Simulation summary

[HSE06] Sr2HfPtO6 (C2/m), neutral Pt-on-Sr antisite, 30-atom cell, from the pure elements: ΔEf = 7.91 eV
[r2SCAN] orthorhombic Pt3Si: volume per atom = 14.8 Å^3/atom
[rMS-RPBEl] Ca4Zn2Al(10-11) surface (R-3m, no. 166), 8.7 Å slab: work function Φ = 2.41 eV
[HSE06] α-tungsten diphosphide, yttrium dopant on a tungsten site (Y_W), substituted fraction x = 1/12: N(E) within ~0.4 eV of EF = 0.212 states/eV per atom
[PBEsol] IrGe4 (P3121, no. 152), zirconium dopant on an iridium site (Zr_Ir), substituted fraction x = 1/6: energy of substitution = 1.87 eV
[r²SCAN+rVV10] Cd3Zn3S4Se2 (P1, no. 1), neutral selenium antisite on the sulfur site (Se_S) (site 1 of 2), supercell size: 36 atoms, reference: pure elements (remark: doubtful: it includes the strain energy of another functional's geometry): ΔEf = 0.30 eV
[MS-B86bl] Cr2O3 (chromia), (010) film, roughly 8 Å in thickness, outermost Cr sites occupied by Al: electron affinity (EA) = 3.46 eV
[r²SCAN+SOC] Ti2Te(110) surface (I4/mmm, no. 139), 12.3 Å slab: N(E) within ~0.2 eV of EF = 1.108 states/eV per atom
[r2SCAN] Y4CoAg(010) surface (C2/c, no. 15), 12.1 Å slab: theoretical E_gap = 0.00 eV
[SCAN+rVV10] Bi3SbS2Te4 (Pm, no. 6), phosphorus dopant on an antimony site (P_Sb), substituted fraction x = 1/4 (remark: doubtful: it includes the strain energy of another functional's geometry): energy of substitution = 0.68 eV
[evGW0@r²SCAN] alpha-cristobalite germanium dioxide, lead dopant on a germanium site (Pb_Ge), substituted fraction x = 1/8: theoretical widest DOS gap near the Fermi level EF = 5.203 eV, theoretical highest occupied to lowest unoccupied eigenvalue gap = 5.203 eV; vs experimental value: undoped GeO2 (rutile, P42/mnm): band gap = 4.68 eV (10 K, optical absorption)
[PBEsol] TiW2CrN2(110) surface (P4mm, no. 99), 6.3 Å slab: E_surf = 2.42 J/m²